First-principles data

Calculations on Zr₂Ti₅C₃N₄ (R3m, #160) with GFN1-xTB (tight binding) (remark: doubtful: the cell isn't fully relaxed) yield a volume of 10 A^3/atom.

Calculations on CdZnTe₂ (Pna2₁, #33) with HSE yield a calculated band gap Eg of 1.8 eV.

Calculations on CoPt₂Pd₂ (I4/mmm, #139) with EAM (force field) yield a volume of 14 A^3/atom.

With SOGGA, we obtain for Zr2Mo2CN3 (Imm2) (+0.5% uniaxial strain along [010]) an electronic density of states near the Fermi level (within about 0.2 eV) of 0.443 states/eV per atom.

Calculations on InSiGe₂C₃N (Pm, #6) with TASK yield an electron effective mass m* of 0.34 m₀.

With PET-OMat-S (machine-learned potential), we obtain for Al₂Ga₂N₃As (P3m1, #156) (uniaxial strain ε = -2.4% along [0001]) a volume of 14 A^3/atom.

With WC, we obtain for KMg₄Sb₃ (R3̄m, #166) a hole effective mass mh* harmonically averaged over directions of 0.261 m₀.

Calculations on Cu3AgO4 (Pmmm) with HSE (remark: doubtful: it includes the strain energy of another functional's geometry) yield a ΔHf of -0.2 eV/atom.

With r²SCAN, we obtain for Lu3ScGe4 (Cm) a calculated band gap Eg of 0.0 eV.

With PET-OMat-S (machine-learned potential), we obtain for hexagonal Gd₂O₃ (P3̄m1, #164) (+0.8% (112̄0) biaxial strain) a volume of 15 A^3/atom. As measured, unstrained Gd2O3 (Ia-3) has a volume of 15.70 Å³/atom (diffraction).

With r²SCAN, we obtain for GeSi₇ (Cm, #8) (+0.8% (010) biaxial strain) an a-axis length of 12.92 angstrom, a lattice parameter b of 3.852 angstrom, a c lattice constant of 6.744 angstrom, a crystallographic density Dx of 2.706 g/cm³, a mean nearest-neighbour (NN) spacing of 2.367 angstrom and a shortest bond length from Ge to its first coordination sphere of 2.392 angstrom.

With r²SCAN, we obtain for SbAsTe₃ (Pm, #6) (67% unlike-species pairs, Pm ordering) an energy relative to the P21/m ordering of -0.381 meV per atom.